DFT results

r2SCAN run on rhombohedral potassium tantalate(11-20) surface (R-3), thickness t = 5.4 Å finished: computed smallest valence-to-conduction band gap at the same k-point = 4.820 eV [experiment: bulk KTaO3 (Pm-3m): smallest direct gap = 4.15 eV (295 K, spectroscopic ellipsometry)]
HSE06+D3 run on orthorhombic YSI (Pmmn), free-standing 2D crystal, layer count 1 finished: computed smallest valence-to-conduction band gap at the same k-point = 3.817 eV, mh* (harmonic average over directions) = 0.451 mₑ